Calculated properties

GeSe₂ (C222, #21) was studied in HSE06+D3(BJ), where its volume equals 25.0 Å³ per atom.
Mg4ZnO5 (I4/mmm) was studied in DFT-r2SCAN, where its volume equals 9.3 Å³ per atom.
Within DFT-r2SCAN, BaCaGe₄O₁₀ (P1, #1) is found to have a volume of 12.1 Å³ per atom.
Within DFT-r2SCAN, MgCdZn3Te5 (R3m) is found to have a volume of 30.9 Å³ per atom.
Measurements on CdO (Fm-3m) find a volume of 12.94 Å³/atom (diffraction). rock-salt CdO was studied in DFT-PBEsol, where its volume equals 13.0 Å³ per atom.
Fe₆Al₃VSi₂ (Cmmm, #65) (+1.6% axial strain in the [001] direction) was studied in HISS, where its volume equals 10.7 Å³ per atom.
Within DFT-PBEsol, Mg3Sr3As4P2 (P-62m) is found to have a volume of 24.4 Å³ per atom.
Al₆N₂P₃As (P3m1, #156) was studied in vdW-DF2, where its volume equals 18.4 Å³ per atom.
LuTaN₂ (P6₃/mmc, #194) was studied in DFT (LDA), where its volume equals 11.1 Å³ per atom.
Measurements on unstrained Ge (Fd-3m) find a volume of 22.63 Å³/atom (diffraction). 4H-Ge (ε_biax = +1.2% in the (112̄0) plane) was studied in DFT-r2SCAN, where its volume equals 23.2 Å³ per atom.
Experiment gives Rb2Se (Fm-3m) a volume of 42.97 Å³/atom (diffraction). Within WC, cubic Rb₂Se is found to have a volume of 41.9 Å³ per atom.
Within DFT-r2SCAN, HfTiNi₂Ge₄ (P4mm, #99) (at p = 10 GPa) is found to have a volume of 14.2 Å³ per atom.
Within PET-OMAD-S+D3(BJ) (machine-learned potential), ZrS₂ (R3̄m, #166) (at p = 1 GPa) is found to have a volume of 20.5 Å³ per atom.
TiSiCSn (R3m, #160) was studied in PET-OMat-S (machine-learned potential), where its volume equals 17.9 Å³ per atom.
TiZrMoIr (F4̄3m, #216) was studied in PET-OMat-S (machine-learned potential), where its volume equals 16.7 Å³ per atom.
ZnMoN₂ (P6₃/mmc, #194) was studied in PET-MAD-S 1.6+D3(BJ) (machine-learned potential), where its volume equals 9.6 Å³ per atom.
RbBeSb (P6̄m2, #187) was studied in DFT-HSE06, where its volume equals 29.7 Å³ per atom.
Measurements on Ti3Sb (Pm-3n) find a volume of 17.76 Å³/atom (diffraction). Within BEEF-vdW, Ti₃Sb (Pm3̄m, #221) is found to have a volume of 17.9 Å³ per atom.
ordered HgAs₀.₂₅P₁.₇₅ (P1, #1) was studied in DFT-r2SCAN, where its volume equals 23.6 Å³ per atom.
Within DFT (LDA), TaRh₂Al (P4/mmm, #123) is found to have a volume of 14.0 Å³ per atom.
MgBi4O8 (P-1) (+1% biaxial strain in the (001) plane) was studied in PET-OMAD-S+D3(BJ) (machine-learned potential), where its volume equals 14.9 Å³ per atom.
K3Tl2InO6 (C2/m) was studied in DFT-r2SCAN, where its volume equals 15.3 Å³ per atom.
As measured, Sc2Te3 (Fddd) at ambient pressure has a volume of 29.41 Å³/atom (298 K, diffraction). Sc2Te3 (C2/c) (at 6 GPa) was studied in DFT-r2SCAN, where its volume equals 27.0 Å³ per atom.
Within MACE-MPA-0 (machine-learned potential), Li₃Cu (Fm3̄m, #225) is found to have a volume of 15.4 Å³ per atom.